crystal, symmetry, system, functional, remark, highest zone-center phonon frequency [cm-1], expt.
In4AlPAs4, Imm2, -, DFT-PBEsol, without LO-TO splitting, 372, -
cubic Ti₇Ge, #200, in the unit cell of V₇Ge, DFT-PBEsol, without LO-TO splitting, 323, -
tetragonal RhLaAs, #109, (001) in-plane biaxial strain of -1.5%, DFT-PBEsol, without LO-TO splitting, 252, -
orthorhombic PtCoMoTa, #47, -, DFT (r2SCAN), without LO-TO splitting, 248, -
tetragonal InTi, #123, -, DFT (r2SCAN), without LO-TO splitting, 238, -
tetragonal scandium tantalate, #109, -, SevenNet-0 (machine-learned potential), without LO-TO splitting, 786, -
tetragonal calcium molybdate, #125, -, DFT-PBEsol, without LO-TO splitting, 864, "CaMoO4 (scheelite, I41/a): highest zone-centre phonon 880 cm⁻¹ (powder, Raman)"
Zn2TiO4, Imma, -, DFT (r2SCAN), without LO-TO splitting, 688, "Zn2TiO4 (alloy, Fd-3m): highest zone-centre phonon 721 cm⁻¹ (295 K, polarized Raman)"
PbMg4SeTe4, I4/mmm, at 6 GPa, DFT (r2SCAN), without LO-TO splitting, 253, -
NiAs-type scandium monotelluride, #194, (112̄0) in-plane biaxial strain of -1%, DFT (r2SCAN), without LO-TO splitting, 219, -
monoclinic Pt₂S₂SeTe, #6, -, r2SCAN+D3(BJ), without LO-TO splitting, 307, -
In3AlBi4, P-4m2, -, DFT (r2SCAN), without LO-TO splitting, 276, -
tetragonal SnPtPd₂, #123, (001) in-plane biaxial strain of -4.5%, rVV10, without LO-TO splitting, 220, -
trigonal Hg₃SSe₂, #156, uniaxial strain ∥ [112̄0]: -2.4%, DFT-PBEsol, without LO-TO splitting, 268, -
MoSi2-type Ti2Pd, I4/mmm, -, DFT-PBEsol, without LO-TO splitting, 316, -
trigonal Al₃CuAg₂, #164, -, PET-OMat-S (machine-learned potential), without LO-TO splitting, 256, -
monoclinic CdNa₂SiS₃Te, #8, -, PET-MAD-S 1.6 (machine-learned potential), without LO-TO splitting, 532, -
orthorhombic yttrium indium oxide, -, (001) in-plane biaxial strain of -1.5%, CHGNet 0.3.0+D3(BJ) (machine-learned potential), without LO-TO splitting, 603, "unstrained YInO3 (P63cm): highest zone-centre phonon 611 cm⁻¹ (powder, 295 K, Raman)"
cubic ZnNaCs₂F₆, #225, under an applied pressure of 4 GPa, hybrid DFT (HSE06), without LO-TO splitting, 428, -
trigonal MoTiSSe₃, #156, (0001) in-plane biaxial strain of -0.8%, rVV10, without LO-TO splitting, 366, -
orthorhombic K₄SiGeP₄, #23, -, DFT-PBEsol, without LO-TO splitting, 445, -
tetragonal GaInAu₂S₄, #82, -, DFT-PBEsol, without LO-TO splitting, 328, -
cubic CuBa₄, #221, -, hybrid DFT (HSE06), without LO-TO splitting, 107, -
BaMg, Pm-3m, -, DFT (r2SCAN), without LO-TO splitting, 155, -